Calculated properties

titanium molybdenum telluride (TiMoTe4) (P-6m2); PBEsol+DMFT; highest long-lived on-site d-electron moment in the paramagnetic (PM) phase 0.100 Bohr magnetons; maximum equal-time d-shell moment 1.803 Bohr magnetons; quasiparticle mass enhancement factor m*/mb 1.114
Mg4SSeTe2 (Cm); SevenNet-0 (machine-learned potential) (remark: without LO-TO splitting); top zone-centre optical mode 320 1/cm
thortveitite-type Ge2O7Sc2 (C2/m), (100) plane strained biaxially by +3%, remaining dimensions unchanged; DFT (r2SCAN); static dielectric constant κ 14.8
ordered Si0.5Sn0.25Ge0.25 (Cc); DFT-PBEsol; V/N 23.8 Å^3/atom
IrPd3Zn4 (P4/mmm); hybrid DFT (HSE06); calculated E_gap 0.00 eV
B4AsP3 (P-43m); DFT (r2SCAN); calculated Vickers hardness (empirical relation) 24.81 GPa; isotropic aggregate VP 10.29 km/s; polycrystalline transverse sound velocity 6.744 km/s; elastic-constant Debye temperature TD 957.4 K
BaSrMo2O8 (Pm), -0.8% biaxial strain in the (100) plane; DSH; calculated E_gap 7.62 eV [expt.: BaSrMo2O8 (alloy, I41/a): band gap 4.71 eV (nanostructure, UV-visible absorption)]
magnesium cadmium mercury telluride (Mg2Cd2HgTe5) (R3m), at 1.5 GPa; hybrid DFT (HSE06); calculated minimum vertical band gap 1.395 eV
zinc mercury titanium oxide (ZnHgTi2O6) (R3), under uniaxial strain of +1.2% in the [0001] direction; DFT (LDA); V/N 10.9 Å^3/atom
Cd4HgSTe4 (R3m); Hartree-Fock; V/N 36.1 Å^3/atom
AlF4Ga3Se4 (P3m1); PET-MAD-S 1.6+D3(BJ) (machine-learned potential); lowest Γ-point phonon frequency excluding acoustic modes (imaginary reported as negative) 58.93 1/cm
Fr2BaCl4 (I4/mmm); r2SCAN+SOC (remark: doubtful); hole effective mass (harmonic mean over directions) 2.377 m_0
Ti2W (I4/mmm), -3% biaxial strain in the (001) plane; EAM (force field) (remark: doubtful: it relaxed to a cell whose proportions differ from the given one's by over 8%); V/N 17.6 Å^3/atom
calcium tin selenide (CaSnSe2) (P4/mmm); optB88-vdW (remark: doubtful); energy relative to the composition-weighted average of SnSe and CaSe in their Fm-3m forms 3.388 meV atom⁻¹
ilmenite-type O3SiZn, under uniaxial strain of -1.5% in the [1-100] direction; hybrid DFT (HSE06); V/N 8.9 Å^3/atom [expt.: unstrained O3SiZn (C2/c): volume 11.05 Å³/atom (diffraction)]
As2Lu3S (P-3m1), in the Sc3As2S lattice; DFT (r2SCAN); phonon-limited basal-plane resistivity at room temperature 13.82 uOhm cm; c-axis electron-phonon resistivity at room temperature 16.52 uOhm cm; EPC constant λ 0.238; mean free path le of conduction electrons at room temperature 13.98 nm
potassium lanthanum zirconium oxide (KLaZr2O6) (Imm2); DFT-PBEsol; electron effective mass 1.00 m_0
hcp Fe (P63/mmc), +0.75% shear strain between [0001] and [1-100]; hybrid DFT (HSE06) (remark: without LO-TO splitting); top zone-centre optical mode 343 1/cm
palladium indium selenide (Pd5InSe) (P4/mmm); vdW-DF3-opt1; calculated E_gap 0.00 eV
silver gallium telluride (AgGaTe2) (I-42d), (110) plane strained biaxially by -3%; DFT (LDA); calculated E_gap 0.39 eV [expt.: unstrained AgGaTe2 (chalcopyrite, I-42d): band gap 1.32 eV (300 K)]
Ni3In2Bi (P-6m2); revTPSS; calculated E_gap 0.00 eV
zinc indium gallium oxide (Zn4InGaO7) (P6_3/mmc); RS-DDH; calculated E_gap 3.42 eV [expt.: Zn4InGaO7 (amorphous): optical gap 2.85 eV (298 K, nominal target composition, film Zn content differs, Tauc plot)]
Ca2ZnWO6 (I4/m); DFT (r2SCAN); calculated E_gap 3.40 eV
Sc2S3 (Immm); DFT (LDA); V/N 20.0 Å^3/atom